Simulation summary

- L10 NiPd: r2SCAN+SOC electronic DOS in a window of about ±0.2 eV centered on the Fermi energy 1.300 states/eV per atom, maximum site-projected spin moment 0.925 Bohr magnetons, magnitude of the largest atomic orbital magnetic moment 0.079 Bohr magnetons
- SrAlAuS3 [Cmcm]: DD-r2SCANH+SOC calculated minimum direct band gap 2.894 eV
- Ba₃MgCd₂O₆ [#5]: CAM-B3LYP calculated bandgap energy 6.4 eV
- V₂Al [#63], +2% biaxial strain in the (010) plane: GAM electronic DOS in a window of about ±0.2 eV centered on the Fermi energy 1.037 states/eV per atom, strain energy 5.449 meV atom⁻¹, direction-averaged in-plane stress σ_ip (positive for tension) 3.161 GPa
- rhombohedral double perovskite Ba₂BiSbO₆, +1% biaxial strain in the (0001) plane: r²SCAN average volume per atom 16 Å^3/atom; vs expt.: unstrained Ba2BiSbO6 (R-3): volume 15.66 Å³/atom (diffraction)
- NaGaI₄ [#82]: r²SCAN (remark: doubtful) reciprocal of the direction-averaged inverse hole effective mass 1.186 m0
- NaYOsH₆ [#216], at 4 GPa: MACE-MPA-0 (machine-learned potential) average volume per atom 9 Å^3/atom
- Mg₂Sn₄BiAs₃ [#8]: HSE06 calculated bandgap energy 0.0 eV